DFT results

formula	symmetry	case	method	remark	result	lab value
InAlO3	R32	-	optB88-vdW	doubtful	mh* (harmonic average over directions) 1.918 m0	-
Ga2Zn2Au	Ccc2	-1.5% biaxial strain in the (010) plane, other dimensions held	PBE	doubtful	average of the two in-plane principal stresses (tension taken as positive) -2.049 GPa	-
dimagnesium silicate	Fd-3m	-	PBEsol	-	calculated band gap 4.93 eV	Mg2SiO4 (forsterite, olivine, Pnma): band gap 8.8 eV (approximate)
Al7NiPt2Ru4	P4mm	at 12 GPa	r2SCAN	-	density of states N(E) averaged over approximately EF ± 0.4 eV 0.393 states/eV per atom	-
ZnMgO2	R3m	-1% biaxial strain in the (10-10) plane	PBE	-	lowest optical-branch frequency at the BZ center (negative for an imaginary mode) 115.8 cm-1; relative permittivity εr (electronic contribution, averaged over directions) 3.822; orientationally averaged refractive index in the long-wavelength limit 1.955	-
Rh	Fm-3m	-	PET-OMAD-S (machine-learned potential)	-	polycrystalline P-wave velocity 6.355 km/s; transverse wave speed cT in a polycrystalline solid 3.745 km/s; Debye temperature derived from elastic moduli 519.2 K	longitudinal speed of sound 6194 m/s, or 6.194 km/s (fcc), transverse speed of sound 3470 m/s, Debye temperature 480 K (low-temperature value)
GaInY2O6	P-6m2	at 12 GPa	PBE	-	calculated minimum vertical band gap 2.900 eV	-
ilmenite-type magnesium metastannate	R-3	-	PET-MAD-S 1.6+D3(BJ) (machine-learned potential)	-	elastic stiffness coefficient c44 82.19 GPa; ν_VRH 0.269; polycrystalline P-wave velocity 7.042 km/s; transverse wave speed cT in a polycrystalline solid 3.959 km/s; Debye temperature derived from elastic moduli 586.5 K	-
MnSc2Se4	Fd-3m	-	PBEsol	-	highest spin moment of any atom 4.223 μB	ordered moment 3.57 μB (for Mn, 1.25 K, neutron powder diffraction)
hcp copper	-	at 9 GPa	PBEsol	-	cell volume per atom 10.8 Å³ per atom	Cu (Fm-3m) at ambient pressure: volume 11.83 Å³/atom (diffraction)
W3Al	Fm-3m	-	PBEsol	doubtful	Fermi velocity averaged over the Fermi surface 4.649 10⁵ m/s	-
ZnCd5S5Se	P2	+1.5% uniaxial strain along [001]	r²SCAN+rVV10	-	calculated band gap 1.45 eV	-
Co4SO7	I-4m2	-	r2SCAN	-	highest spin moment of any atom 2.390 μB	-
Mg3Hg	Pm-3m	-	PBE	-	cell volume per atom 20.9 Å³ per atom	Mg3Hg (R32): volume 21.68 Å³/atom (diffraction)
TiHfSSe3	P3m1	+1.5% uniaxial strain along [11-20]	PBE+D3(BJ)	-	cell volume per atom 22.0 Å³ per atom	-
δ-molybdenum mononitride	P63mc	-	vdW-DF-cx	doubtful: it includes the strain energy of another functional's geometry	formation energy per atom -0.65 eV atom⁻¹	MoN (phase not stated): formation enthalpy -17 kcal/mol
Cd2SeTe	P3m1	+2.4% biaxial strain in the (0001) plane	PBE	-	lattice constant a 4.641 Å; unit cell dimension c 7.282 Å; mass per unit volume 5.275 g cm⁻³; avg. NN distance rNN 2.755 Å; d_min(Te–first shell) 2.854 Å; distance from tellurium to the furthest atom in its first coordination sphere 2.875 Å	-
TlBiS2	R-3m	+1.5% biaxial strain in the (0001) plane	PBE	-	calculated band gap 0.44 eV	unstrained TlBiS2 (R-3m): band gap 0.4 eV
SnSi7	P-43m	-0.5% biaxial strain in the (001) plane	PBE	-	ΔE vs. the undeformed cell 0.531 meV/atom; average of the two in-plane principal stresses (tension taken as positive) -0.738 GPa	-
Sn3SiGe4	P-43m	-	rev-vdW-DF2	doubtful	density of states N(E) averaged over approximately EF ± 0.2 eV 0.039 states/eV per atom	-
strontium	P63/mmc	-	LDA	-	cell volume per atom 48.6 Å³ per atom	Sr (Fm-3m): volume 56.32 Å³/atom (diffraction)
MgFBr	P63/mmc	+1.2% uniaxial strain along [1-100]	r2SCAN	-	conduction-band effective mass 0.39 m0	-
CuPt-ordered GaAlAs2	R3m	-	PBEsol	without LO-TO splitting	highest optical phonon frequency at Γ 358 cm-1	-
Pb5HgTe6	P-6m2	-	PBEsol	doubtful: it includes the strain energy of another functional's geometry	formation energy per atom -0.17 eV atom⁻¹	-